Simulation summary

Calculations on MnCo₂Sn₃ (No. 65) (+2% biaxial strain in (100), no Poisson relaxation) with DFT (PBEsol) yield a DOS within ~0.2 eV of E_F of 0.672 states/eV per atom, a spin polarization ratio near the Fermi energy of -15.84 %, a largest single-site spin moment (m_max) of 2.707 μB, a strain energy of 12.52 meV/atom and a half-trace of the in-plane stress tensor (compression negative) of 5.589 GPa. With DFT (PBEsol), we obtain for Hf₄RhAg (No. 123) a DOS within ~0.4 eV of E_F of 0.598 states/eV per atom and a highest Gamma-point phonon wavenumber of the calculated cell of 176.4 cm^-1. With HSE06 hybrid DFT, we obtain for Hf₄AuN₂S (No. 187) a volume of 15.0 Å^3/atom. Calculations on KRbAgRhF₆ (No. 216) with r2SCAN+D3(BJ) yield a static ε_r of 10.4. Calculations on Zr2Ti2SiGe (Imma) with MS1 (remark: doubtful: it includes the strain energy of another functional's geometry) yield a mixing energy relative to ZrTiSi and ZrTiGe in the P4/nmm structure of 0.419 meV/atom. Calculations on Mg₂Cd₄ZnS₇ (No. 160) with HSE12s yield a theoretical band gap of 2.64 eV. With HSE12, we obtain for HfZrPtS6 (P3m1) a theoretical E_g^dir of 2.326 eV. Calculations on CoSn₂ (cobalt distannide) (No. 140) with DFT (PBEsol) yield a volume of 17.7 Å^3/atom. In the lab, CoSn2 (I4/mcm) shows a volume of 18.42 Å³/atom (diffraction). With r2SCAN meta-GGA, we obtain for CsRbK₂Se₂ (No. 99) an effective mass of electrons of 0.30 mₑ. Calculations on La₂O₂Se (lanthanum oxyselenide) (No. 139) (under biaxial strain of +1% in the (001) plane) with DFT (PBEsol) yield a wavenumber of the lowest-lying optical phonon at the Brillouin zone centre (negative if imaginary) of 69.62 cm^-1, an average lattice thermal conductivity at 300 K of 7.393 W/mK, a lattice thermal conductivity perpendicular to the c axis at 300 K of 9.208 W/mK, a κ_L along the c axis at 300 K of 3.762 W/mK and an average κ_L at 300 K (isotopically pure) of 7.524 W/mK. Calculations on Zr₃Co₄Ge₄ (No. 71) with DFT-LDA yield a DOS within ~0.4 eV of E_F of 0.758 states/eV per atom. Calculations on Y₂CN₂O₂ (No. 164) with r2SCAN meta-GGA (remark: without LO-TO splitting) yield a highest phonon wavenumber at q = 0 (without LO–TO splitting) of 2165 cm^-1.